First-principles data

With DFT (r2SCAN), we obtain for Cd5Sr6 [I4/mmm] a mean atomic volume of 35 Å³/atom.

With DFT (PBEsol), we obtain for Ga11CrNb18 [C2] a mean atomic volume of 16 Å³/atom.

Calculations on SnMg56Si7N48 [F222] with DFT (r2SCAN) yield a mean atomic volume of 11 Å³/atom.

Calculations on Pb7Sn8NbTe16 [Cm] with r2SCAN+rVV10 yield a mean atomic volume of 32 Å³/atom.

With DFT (r2SCAN), we obtain for Ga5Ni2La [Immm] a mean atomic volume of 17 Å³/atom.

With DFT (r2SCAN), we obtain for ordered Mg0.4Zn0.6 [R-3m] a mean atomic volume of 17 Å³/atom.

With DFT (r2SCAN), we obtain for Er5Sc2Pd2Sn2 [Imm2] (no spin) a mean atomic volume of 25 Å³/atom.

With DFT (r2SCAN), we obtain for ZnS2O6F2 [R-3] a mean atomic volume of 14 Å³/atom.

With DFT (PBEsol), we obtain for La3BaTe4 [Cmmm] a mean atomic volume of 34 Å³/atom.

With hybrid DFT (HSE06), we obtain for CaZrP2 [R-3m] a mean atomic volume of 21 Å³/atom.

With DFT (r2SCAN), we obtain for Al54PN53 [R3] a mean atomic volume of 11 Å³/atom.

As measured, RuAl (Pm-3m) has a volume of 13.39 Å³/atom (diffraction). With DFT (r2SCAN), we obtain for B2 RuAl [Pm-3m] a mean atomic volume of 13 Å³/atom.

Calculations on Ag5Y2 [Ibam] with DFT (r2SCAN) yield a mean atomic volume of 21 Å³/atom.

Calculations on V2Sb [Pmmn] (no spin) with DFT (r2SCAN) yield a mean atomic volume of 16 Å³/atom.

Experiment gives Nd2W3O12 (C2/c) a volume of 14.36 Å³/atom (293 K, diffraction). With DFT (r2SCAN), we obtain for Nd2W3O12 (neodymium(III) tungstate) [Pbcn] a mean atomic volume of 23 Å³/atom.

Calculations on Pr12Si5Se28 [P1] with r2SCAN+rVV10 yield a mean atomic volume of 26 Å³/atom.

Calculations on La2CaTe4 [I-42d] with DFT (r2SCAN) yield a mean atomic volume of 33 Å³/atom.

Calculations on MgHg2Cd2Se5 [I-4m2] with r2SCAN+rVV10 yield a mean atomic volume of 28 Å³/atom.

With DFT (r2SCAN), we obtain for BiCs3Se3 [P2_13] a mean atomic volume of 44 Å³/atom.

Calculations on Zr2CoNi [Amm2] with DFT (r2SCAN) yield a mean atomic volume of 16 Å³/atom.

Calculations on Re3Se4Cl [P-1] with r2SCAN+rVV10 yield a mean atomic volume of 22 Å³/atom.

Calculations on W23IrN48 [C222] with DFT (r2SCAN) yield a mean atomic volume of 21 Å³/atom.

With r2SCAN+rVV10, we obtain for BiZnCs [P-6m2] a mean atomic volume of 38 Å³/atom.

With r2SCAN+rVV10, we obtain for Li2MoBr6 [R-3] a mean atomic volume of 25 Å³/atom.

Calculations on GaZn2CuTe4 [I-42m] with r2SCAN+rVV10 yield a mean atomic volume of 27 Å³/atom.

Calculations on BePt7S8O32 [P-1] with hybrid DFT (HSE06) yield a mean atomic volume of 15 Å³/atom.

Calculations on HfSc2N3 [Immm] with DFT (r2SCAN) yield a mean atomic volume of 11 Å³/atom.

With DFT (r2SCAN), we obtain for Ni3Fe7 [P4/mmm] a mean atomic volume of 11 Å³/atom.

With hybrid DFT (HSE06), we obtain for AgGaAl4S8 [P-42m] a mean atomic volume of 22 Å³/atom.

Calculations on Pt3Fe13 [Pm-3m] with DFT (r2SCAN) yield a mean atomic volume of 13 Å³/atom.

Calculations on LiN2 [P6_3/mmc] with DFT (r2SCAN) yield a mean atomic volume of 10 Å³/atom.

With hybrid DFT (HSE06), we obtain for Zn2Si2As3P [C2] a mean atomic volume of 21 Å³/atom.